Simulation summary

Calculations on bismite (bismuth(III) oxide) with r²SCAN yield a compression modulus of 54 GPa. As measured, it has a bulk modulus of 85.4 GPa (alpha, monoclinic, powder, 300 K, high-pressure synchrotron XRD).

Calculations on Pd4Y3 in R-3 with r²SCAN yield a compression modulus of 99 GPa.

With r²SCAN, we obtain for SrCa3O4 in Pm-3m a compression modulus of 110 GPa.

With r²SCAN, we obtain for IrSnS in P2_1/c a compression modulus of 144 GPa.

With r²SCAN+rVV10, we obtain for TlAsO3 in R-3 a compression modulus of 43 GPa.

Calculations on Fe13Ge2 in C2/m with r²SCAN yield a compression modulus of 161 GPa.

Calculations on CdNaRbO2 in C2/c with r²SCAN+rVV10 yield a compression modulus of 55 GPa.

With r²SCAN+rVV10, we obtain for MgSc2 in Cmcm a compression modulus of 52 GPa.

Calculations on LaPdSb2 in P4/nmm with r²SCAN+rVV10 yield a compression modulus of 72 GPa.

Calculations on CuTi5Sb2 in I4/mcm with r²SCAN yield a compression modulus of 123 GPa.

Calculations on AlCo28 in I-43m with r²SCAN yield a compression modulus of 216 GPa.

With r²SCAN, we obtain for Tb2SeS in R-3m a compression modulus of 92 GPa.